Computed values

CaZn2Sb2 (space group P-3m1) by r2SCAN -> mean atomic volume 25.6 Å3/atom [expt.: volume = 25.50 Å³/atom (diffraction)]